Formula, Symmetry, Case, measured, Functional, Remark, Result
Sn3Y2La3, #193, "In-for-Sn substitution, 1 in every 12 substituted", -, r2SCAN, -, substitution energy E_sub 0.85 eV
La5NS4, #139, -, -, r²SCAN+rVV10, -, formation energy from the elements -2.28 eV atom⁻¹
Mg5ZnN4, Pmmn, "C substituting for N (6-fold site), 1 in 16", -, mBEEF, -, computed max. energy gap near EF 0.737 eV; computed electronic gap between occupied and empty levels 0.737 eV
double perovskite CrCa2SbO6(0 1 0) slab, -, 11.0 Å thick, -, HSE12s, -, computed bandgap 2.03 eV
BaWN3, C2/m, "(010) surface, 5.8 Å film", -, r²SCAN+D3(BJ)+SOC, -, electron affinity 1.66 eV
AuO, C2/c, "neutral Au vacancy (next to 4 O), 32-atom cell", -, AM05, -, mean density of states in a window of roughly ±0.4 eV centred on EF 0.333 states/eV per atom
LaScAgGa, F-43m, "(110) surface, 10.1 Å film", -, HSE06, -, computed bandgap 0.00 eV
AgCoRu6, #123, "Zn-for-Ag substitution, 1 in every 4 substituted", -, r2SCAN, -, mean density of states in a window of roughly ±0.4 eV centred on EF 1.237 states/eV per atom
Bi, #194, -, "Bi (R-3m): volume = 35.07 Å³/atom (78 K, diffraction)", PBEsol, -, volume per atom 43.2 A^3/atom
TaHfSe2Te2, #10, "Bi-for-Hf substitution, 1 in every 4 substituted", -, r2SCAN, -, mean density of states in a window of roughly ±0.4 eV centred on EF 0.383 states/eV per atom
Zn3Ni4Mn2(1 1 0) slab, #12, 9.9 Å thick, -, HSEsol, doubtful: it includes the strain energy of another functional's geometry, surface energy σ 1.85 J m⁻²
Al5Ga5CdO16, #8, "Zn-for-Ga substitution (site 3 of 4), 1 in every 5 substituted", -, BEEF-vdW, -, computed max. energy gap near EF 2.734 eV; computed electronic gap between occupied and empty levels 0.000 eV